First-principles data

Formula; Space group; Case; Functional; Remark; Volume [Å^3/atom]; expt.
PbHg₂ZnTe₄; Pmm2; -; SevenNet-0 (machine-learned potential); -; 37.3; -
Ni₁₅Al₄Sn; P4/mmm; -; GGA-PBE; -; 11.6; -
Hf₂S₃O; P2₁; -; PET-MAD-S 1.6 (machine-learned potential); -; 18.8; -
ordered W₀.₅Mo₀.₅O₃; P2₁; +1% biaxial strain in the (001) plane; GGA-PBE; -; 14.5; -
AuCu₆; R3̄m; -; GGA-PBEsol; -; 12.4; -
TiWAlC; P6₃mc; -; LDA; -; 12.9; -
MoReP₂Cl₂; P6̄m2; at 3 GPa; LDA; -; 15.5; -
ZrVRuSi₂; I4̄m2; -; GGA-PBEsol; -; 15.1; -
ordered Na₀.₅Li₀.₅BaSb; P6̄2m; -; PBE+D3(BJ); -; 32.7; -
NiAs-type BiPt; P63/mmc; -; MACE-MPA-0 (machine-learned potential); -; 23.6; volume 22.13 Å³/atom (diffraction)
gamma-copper(I) chloride; -; -; LDA; -; 17.7; volume 19.90 Å³/atom (diffraction)
orthorhombic tridymite (silica); C222₁; -; BKS (force field); -; 14.8; volume 15.08 Å³/atom (diffraction)
PbGeSe₃; P3m1; -3% biaxial strain in the (0001) plane; r2SCAN+rVV10; doubtful: it relaxed to a cell whose proportions differ from the given one's by over 8%; 24.7; -
Ti₄TaW₃C₄; Cm; +2% biaxial strain in the (001) plane; PET-MAD-S 1.6 (machine-learned potential); -; 13.0; -
CuGaSe₂ (copper gallium diselenide); Pmn2₁; +2% biaxial strain in the (100) plane; GGA-PBEsol; -; 22.7; unstrained CuGaSe2 (I-42d): volume 21.76 Å³/atom (293 K, diffraction)
HfGeSiO₆; P2; -; GGA-PBEsol; -; 18.0; -
Ge₂Sc₂Te₅; P3̄m1; +1% biaxial strain in the (0001) plane; rev-vdW-DF2; -; 28.9; -
Ge3Si; P-6m2; -1% uniaxial strain along [0001]; GFN1-xTB (tight binding); -; 23.6; -
Li₂BiNbO₆; Fm3̄m; -; revTPSS; -; 13.4; -
NiMn; P-6m2; -; GGA-PBE; doubtful; 10.7; NiMn (P4/mmm): volume 11.89 Å³/atom (diffraction)
ordered Hg₀.₁₂₅Cd₀.₈₇₅S₀.₇₅Te₀.₂₅; P3m1; +2% biaxial strain in the (0001) plane; PBE+D3(BJ); -; 27.5; -
SrZrSe₃ (strontium zirconium selenide); P6₃/mmc; -; GGA-PBEsol; -; 26.2; -
zinc-blende GaBi; F-43m; -; r2SCAN+D4; -; 31.6; -
ordered Hg₀.₅Mg₀.₅Se₀.₅Te₀.₅; R3m; -; PBE+D3(BJ); -; 30.5; -